| Compound | Space group | Method | Result | observed |
|---|---|---|---|---|
| ZnBeO2 | Pna21 | HSE06 | theoretical minimum direct energy gap 4.79 eV | - |
| AgCuCdSiTe4 | I-4 | HSE06+D3 | theoretical minimum direct energy gap 1.32 eV; theoretical SOC-corrected band gap 1.09 eV; density 6.04 g/cm^3; energy relative to the most stable decomposition products 10 meV per atom | - |
| PuO2(SO4) (plutonyl sulfate) | C2/m | HSE06 | theoretical minimum direct energy gap 3.56 eV | - |
| MgZnBe2Se4 | Pc | HSE06 | theoretical minimum direct energy gap 3.71 eV | - |
| AgMgCl3 | R-3 | HSE06 | theoretical minimum direct energy gap 4.73 eV | - |
| AgScHfSe2S2 | P4122 | HSE06 | theoretical minimum direct energy gap 1.60 eV; theoretical SOC-corrected band gap 1.51 eV; density 5.56 g/cm^3; energy relative to the most stable decomposition products 1 meV per atom | - |
| Cd3BeTe4 | P-43m | HSE06 | theoretical minimum direct energy gap 2.09 eV; theoretical SOC-corrected band gap 1.79 eV | - |
| LuCuThS4 | P4122 | HSE06 | theoretical minimum direct energy gap 1.70 eV; theoretical SOC-corrected band gap 1.69 eV | - |
| Ag23InS8Br8 | C2 | r2SCANh | theoretical minimum direct energy gap 1.94 eV; theoretical SOC-corrected band gap 1.58 eV; density 6.48 g/cm^3; energy relative to the most stable decomposition products 51 meV per atom | - |
| Nb2O5 (niobium(V) oxide) | P4/n | r²SCAN | theoretical minimum direct energy gap 2.98 eV | Nb2O5 (orthorhombic, Pbam): band gap = 3.5 eV |
| CdCl2 (cadmium chloride) | P-3m1 | HSE06+D3 | theoretical minimum direct energy gap 5.08 eV; theoretical SOC-corrected band gap 4.97 eV; density 4.18 g/cm^3 | CdCl2 (R-3m): band gap = 6.4 eV (single crystal, near-normal-incidence reflectance), density = 4 g/cm³ (298 K); CdCl2 (phase not stated): band gap = 6.7 eV (35 K, approximate, onset of interband transition above exciton peak, reflectance) |
| Ga3SbBr6 | P21 | HSE06 | theoretical minimum direct energy gap 3.33 eV | - |
| Gd2MgHfO6 | P21/m | HSE06 | theoretical minimum direct energy gap 6.17 eV | - |
| Mg3Be4Te7 | P3m1 | HSE06 | theoretical minimum direct energy gap 1.06 eV | - |
| BiAl(BO3)2 | P63/m | HSE06 | theoretical minimum direct energy gap 5.44 eV; theoretical SOC-corrected band gap 4.40 eV | - |
| Mg5Cd3Hf4O16 | Pm | HSE06 | theoretical minimum direct energy gap 4.11 eV | - |
| CaLaAlHfO6 | Pc | HSE06 | theoretical minimum direct energy gap 6.44 eV | - |
| Cu2MgSiTe4 | Pmn21 | r2SCAN+rVV10 | theoretical minimum direct energy gap 1.19 eV | - |
| Cs7Zn12InSe16 | P1 | HSE06 | theoretical minimum direct energy gap 2.68 eV; theoretical SOC-corrected band gap 2.48 eV | - |
| RbCl·H2O | Pmm2 | HSE06 | theoretical minimum direct energy gap 6.15 eV | - |
| KC3ON4H | P21/c | HSE06 | theoretical minimum direct energy gap 3.93 eV | - |
| LiCuSiS3 | P42/mnm | HSE06 | theoretical minimum direct energy gap 3.18 eV | - |
| Hf3Nb4N8 | P63/mmc | HSE06 | theoretical minimum direct energy gap 0.17 eV; theoretical SOC-corrected band gap 0.16 eV | - |
| RbLi2Bi | Pmmn | r2SCAN+rVV10 | theoretical minimum direct energy gap 0.67 eV | - |